Calculated properties

Formula & Space group & System & Theory & Remark & Result & experimental value \\
\hline
LiNbO3-type magnesium titanate & R3c, No. 161 & -1% equibiaxial strain in (10-10) & optPBE-vdW & - & calculated direct gap Eg,dir 3.517 eV & unstrained MgTiO3 (geikielite, R-3): band gap 3.7 eV \\
KAlSnO4 & I-4, No. 82 & - & DFT-LDA & doubtful: it relaxed to a cell whose proportions differ from the given one's by over 8% & calculated direct gap Eg,dir 3.183 eV & - \\
Sr2TeI2 & P-3m1, No. 164 & +2% equibiaxial strain in (0001) & B1WC & - & calculated direct gap Eg,dir 4.149 eV & - \\
RbBaBO3 & C2/m, No. 12 & - & DD-r2SCANH+SOC & - & calculated direct gap Eg,dir 6.647 eV & - \\
YGa4ScN6 & P3m1, No. 156 & - & DFT (PBEsol) & - & calculated direct gap Eg,dir 1.912 eV & - \\
PbSn2S2Se & Cmc21, No. 36 & - & DFT-LDA & - & calculated direct gap Eg,dir 0.730 eV & - \\
Na2PbCdCl6 & R3, No. 146 & +1.5% strain along the [1-100] axis, no transverse cell relaxation & HSE12 & - & calculated direct gap Eg,dir 5.132 eV & - \\
CdZn3Se3Te & P3m1 & - & WC & - & calculated direct gap Eg,dir 0.344 eV & - \\
CdI2-type hafnium diselenide & - & at 1.5 GPa & DFT-LDA & - & calculated direct gap Eg,dir 1.199 eV & HfSe2 (1T, P-3m1) at ambient pressure: smallest direct gap 2.02 eV (reflectivity) \\
CdZnSe2 & P63mc, No. 186 & lattice fixed to that of HgZnSe2 & r2SCAN meta-GGA & - & calculated direct gap Eg,dir 1.173 eV & unstrained CdZnSe2 (alloy, F-43m): band gap 2.1 eV (experimental value quoted from Adachi's 2009 compilation) \\
Nb2S5 & C2/m & - & AK13 & - & calculated direct gap Eg,dir 0.649 eV & - \\
Sb3AlNAs3 & Cm & -1.5% biaxial strain in the (001) plane & r2SCAN meta-GGA & doubtful: it relaxed to a cell whose proportions differ from the given one's by over 8% & calculated direct gap Eg,dir 0.545 eV & - \\
InAl3P3As & Amm2 & - & r2SCAN meta-GGA & - & calculated direct gap Eg,dir 1.451 eV & - \\
InAl2P3 & Imm2, No. 44 & at 3 GPa & HSE06 hybrid DFT & - & calculated direct gap Eg,dir 2.293 eV & - \\
lithium hydrogen selenide & Cc, No. 9 & -0.8% [001] uniaxial strain & MS1 & doubtful: the cells may differ in a second way, such as a distortion that only some of them made, so their differences needn't come from the stated change & calculated direct gap Eg,dir 3.369 eV & - \\
Li2SiSe3 & Imm2, No. 44 & - & HSE06 hybrid DFT & - & calculated direct gap Eg,dir 1.807 eV; hole eff. mass (directional harmonic avg.) 0.820 m₀ & - \\
Cd3SeTe2 & Imm2, No. 44 & - & HSE06 hybrid DFT & - & calculated direct gap Eg,dir 1.367 eV & - \\
ScAl3N4 & P3m1, No. 156 & +1% equibiaxial strain in (0001) & DD-RSH-CAM & - & calculated direct gap Eg,dir 5.105 eV & - \\
La2TlO4F & C2/m, No. 12 & - & B3PW91 & - & calculated direct gap Eg,dir 3.407 eV & - \\
AuCuBr6 & R-3, No. 148 & - & LAK & doubtful: the gap is so narrow that the bands may be crossed or inverted & calculated direct gap Eg,dir 0.117 eV & - \\
CsKHgTe & F-43m, No. 216 & - & HSE06 hybrid DFT & - & calculated direct gap Eg,dir 2.649 eV & - \\
CdPb2S3 & Immm, No. 71 & -0.8% equibiaxial strain in (001) & DFT (PBEsol) & - & calculated direct gap Eg,dir 1.022 eV & - \\
Sb4S3SeTe2 & R3m & +5.4% shear strain between [11-20] and [1-100] & N12-SX & - & calculated direct gap Eg,dir 0.412 eV & - \\
MgSbO2F & P21/m, No. 11 & -2% [001] uniaxial strain & HSE06 hybrid DFT & - & calculated direct gap Eg,dir 4.880 eV & - \\